Computed values

hexagonal zinc telluride in P63mc, No. 186, Zn-site Ta, on 1 of 18 sublattice sites by DSH (remark: doubtful) -> theoretical largest gap near EF 0.889 eV; vs experiment: ZnTe (P63mc): band gap 2.3 eV (nanostructure, micro-photoluminescence of single nanowires at room temperature)
Sr2CuGaO3S in P4/nmm, No. 129, Ga-site Sn, 12.5% Sn substitution by LDA -> theoretical largest gap near EF 0.237 eV, theoretical energy of the lowest unoccupied state relative to the highest occupied state 0.000 eV; vs experiment: undoped Sr2CuGaO3S (P4/nmm): band gap 2.43 eV (powder, diffuse reflectance)
Rb2MgCdF6 in P4/mmm, O substituting for F (next to 2 Cd), 1 in 18 by HSE -> theoretical largest gap near EF 3.236 eV, theoretical energy of the lowest unoccupied state relative to the highest occupied state 3.236 eV, net magnetic moment of the simulation cell (spin only) 1 μB, maximum atom-resolved spin moment 0.890 μB
orthorhombic CaZrO3 in Pnma, S substituting for O (4-fold site), 1 in 24 by r²SCAN -> theoretical largest gap near EF 3.890 eV, theoretical energy of the lowest unoccupied state relative to the highest occupied state 3.890 eV
Ga3AlNAs3 in Pmm2, No. 25, neutral O interstitial, periodic cell with 32 atoms by HSE -> theoretical largest gap near EF 0.955 eV, theoretical energy of the lowest unoccupied state relative to the highest occupied state 0.955 eV
scheelite-type calcium molybdenum oxide in I41/a, No. 88, Ca-site Co, 10% Co substitution by r²SCAN -> theoretical largest gap near EF 2.182 eV, theoretical energy of the lowest unoccupied state relative to the highest occupied state 2.182 eV; vs experiment: undoped CaMoO4 (I41/a): band gap 4.76 eV (single crystal, optical absorption edge)
Mg3ZnSn2O8 in Imm2, No. 44 by HSE -> theoretical largest gap near EF 4.192 eV, theoretical energy of the lowest unoccupied state relative to the highest occupied state 4.192 eV
Ba2LaNbO6 in C2/m, No. 12, Nb-site Ag, on 1 of 4 sublattice sites by revPBE0 (remark: doubtful) -> theoretical largest gap near EF 2.676 eV
Ga7AlAs8 in Cm by GGA-PBEsol -> theoretical largest gap near EF 0.525 eV, theoretical energy of the lowest unoccupied state relative to the highest occupied state 0.525 eV
chromium(V) fluoride in Pbcm, No. 57 by B1WC (remark: doubtful) -> theoretical largest gap near EF 2.311 eV
LiNbO3-type zinc tin trioxide, Zn-site Ag, on 1 of 8 sublattice sites by HSE (remark: doubtful) -> theoretical largest gap near EF 1.319 eV; vs experiment: undoped ZnSnO3 (R3c): band gap 3.4 eV
Tl2MnSnCl6 in R-3, No. 148 by DD-r2SCANH (remark: not the ground state) -> theoretical largest gap near EF 3.837 eV, theoretical energy of the lowest unoccupied state relative to the highest occupied state 3.837 eV, maximum atom-resolved spin moment 4.574 μB
kesterite copper zinc tin selenide in I-4, No. 82, Sn-site W, on 1 of 5 sublattice sites by M05-2X -> theoretical largest gap near EF 3.533 eV, theoretical energy of the lowest unoccupied state relative to the highest occupied state 3.533 eV, net magnetic moment of the simulation cell (spin only) 2 μB, maximum atom-resolved spin moment 1.625 μB; vs experiment: undoped Cu2ZnSnSe4 (kesterite, I-4): band gap 1.0 eV (approximate value)
AgAlTe2 in I-42d by r2SCANh -> theoretical largest gap near EF 2.248 eV, theoretical energy of the lowest unoccupied state relative to the highest occupied state 2.248 eV; vs experiment: band gap 2.27 eV (chalcopyrite, 300 K)
Cs2CaCd2O4 in C2/m, No. 12 by HSE -> theoretical largest gap near EF 2.746 eV, theoretical energy of the lowest unoccupied state relative to the highest occupied state 2.746 eV
Sr4RuGaO8 in Cmmm, No. 65, neutral O monovacancy (next to 1 Ga), periodic cell with 28 atoms by GGA-PBEsol (remark: not the ground state; doubtful) -> theoretical largest gap near EF 0.756 eV